DFT results

Crystal & Space group & experimental value & Functional & Remark & Result \\
\hline
AgCu₄Zr & F4̄3m & - & r²SCAN & - & D_calc 9.04 g cm⁻³; formation energy ΔE_cp relative to the most competing phases -24 meV per atom; cohesive energy (E_coh) 4.18 eV/atom; electronic density of states at the Fermi level N(E_F) 0.61 per eV per atom \\
kesterite Ag2ZnGeS4 & I-4 & - & r2SCAN+rVV10 & - & κ_lat along the a axis at 300 K from the phonon Boltzmann equation in r2SCAN 0.74 W m-1 K-1; BTE-calculated b-direction phonon thermal conductivity κ_ph at 300 K in r2SCAN 0.74 W m-1 K-1; c-axis κ_lat at 300 K from first-principles Boltzmann transport (r²SCAN) 0.58 W m-1 K-1; phonon MFP at 50% of cumulative κ_L at 300 K from the Boltzmann transport equation with r2SCAN 4.4 nm; isotope-pure κ_ph at T = 300 K, averaged over directions (BTE, r2SCAN) 0.69 W m-1 K-1; four-phonon (4ph) share of scattering among the phonons responsible for heat transport at 300 K from the Peierls–Boltzmann equation in r2SCAN 33.2 % \\
Ni₂Sb₃Te & Pm & - & Ziman's formula (on r2SCAN's electron-phonon coupling, with PBEsol's spin-orbit correction) & - & relative increase in electron-phonon resistivity with temperature at 300 K in r²SCAN (spin-orbit correction included, if any) 0.356 % per K \\
ordered Ta₀.₅Nb₀.₅O₂ & P2₁ & - & r²SCAN & - & bulk elastic modulus 242 GPa \\
PtSrSi(112̄2) & P6̄m2 & - & r²SCAN & - & surface energy γ 0.94 J m⁻² \\
InZn₂PN₄ & Pmn2₁ & - & r²SCAN & without LO-TO splitting & top zone-centre optical mode 899 cm-1 \\
rhombohedral β-CuSCN & - & CuSCN (Pbca): volume 16.53 Å³/atom (diffraction) & r2SCAN+rVV10 & - & atomic volume 16.6 Å^3/atom \\
CoNa₃O₃ & P1̄ & - & r²SCAN & - & net magnetic moment μ 0.00 μB per atom \\